DFT results

When forsterite (Mg2SiO4) [Pnma] is calculated with r²SCANh, the total magnetic moment per atom is 0.00 Bohr magnetons per atom. We ran r²SCAN on Li3CrV2O6 [C2/m] and found that its total magnetic moment per atom is 0.00 Bohr magnetons per atom. When Hf2 Li4 O12 Si3 [R-3c, No. 167] is calculated with r²SCAN, the total magnetic moment per atom is 0.00 Bohr magnetons per atom. When Pd1 Zr2 [I4/mcm, No. 140] is calculated with r²SCAN, the total magnetic moment per atom is 0.00 Bohr magnetons per atom. When Co8 F4 In1 O16 P3 [P1, No. 1] is calculated with r²SCAN+U, the total magnetic moment per atom is 0.00 Bohr magnetons per atom. When Ac4 Pb1 Se3 [I4/mmm, No. 139] is calculated with r²SCAN+rVV10, the total magnetic moment per atom is 0.00 Bohr magnetons per atom. When Mo11 Os1 Si24 [P1, No. 1] is calculated with r²SCAN, the total magnetic moment per atom is 0.00 Bohr magnetons per atom. We ran r²SCAN+U+rVV10 on O8 Ti3 V1 [C222, No. 21] (remark: the magnetic order is undecided) and found that its total magnetic moment per atom is 0.08 Bohr magnetons per atom. When Bi1 In7 La24 O48 [Cm, No. 8] is calculated with r²SCANh, the total magnetic moment per atom is 0.00 Bohr magnetons per atom. We ran r²SCAN on VXe15N16H16O48F32 [Cm] (remark: the magnetic order is undecided) and found that its total magnetic moment per atom is 0.02 Bohr magnetons per atom. We ran r²SCAN on Nb4O5 [P42/nmc] and found that its total magnetic moment per atom is 0.00 Bohr magnetons per atom. When Sc2Mg [Cmcm] is calculated with r²SCAN+rVV10 (remark: the magnetic order is undecided), the total magnetic moment per atom is 0.34 Bohr magnetons per atom. We ran r²SCAN on Ba1 Pt2 Sb1 Sn1 [P2_1/m, No. 11] and found that its total magnetic moment per atom is 0.00 Bohr magnetons per atom. When O40 S7 Se1 Sn8 [C2, No. 5] is calculated with r²SCANh, the total magnetic moment per atom is 0.00 Bohr magnetons per atom. We ran r²SCANh on perovskite CaSnO3 and found that its total magnetic moment per atom is 0.00 Bohr magnetons per atom. When B2 Gd2 Ge1 O8 [Pbcn, No. 60] is calculated with r²SCAN (remark: the magnetic order is undecided), the total magnetic moment per atom is 0.00 Bohr magnetons per atom. We ran HSE06 on Zn2GeTe4 [I-42m] and found that its total magnetic moment per atom is 0.00 Bohr magnetons per atom. When Al1 Mn1 Ni6 [P4/mmm, No. 123] is calculated with r²SCAN, the total magnetic moment per atom is 0.80 Bohr magnetons per atom. In experiments on Mn0.5Al0.5Ni3 (alloy, Pm-3m), the saturation moment per atom is 0.465 μB (Spontaneous magnetisation extrapolated to 0 K). We ran r²SCAN on Pt1 Ru3 [Pm-3m, No. 221] and found that its total magnetic moment per atom is 0.00 Bohr magnetons per atom. We ran r²SCAN on Al1 Cu1 Hg2 S4 [I-42m, No. 121] and found that its total magnetic moment per atom is 0.00 Bohr magnetons per atom. We ran r²SCAN on La1 Ni1 O4 Sr1 [I4mm, No. 107] and found that its total magnetic moment per atom is 0.00 Bohr magnetons per atom. When Mg5 Pd6 Sc1 [P2/m, No. 10] is calculated with r²SCAN, the total magnetic moment per atom is 0.00 Bohr magnetons per atom. We ran HSE06 on Ag2 Cd1 S3 Se1 Sn1 [Cm, No. 8] and found that its total magnetic moment per atom is 0.00 Bohr magnetons per atom. When O5 S1 Sc2 [P2_1/c, No. 14] is calculated with r²SCAN, the total magnetic moment per atom is 0.00 Bohr magnetons per atom.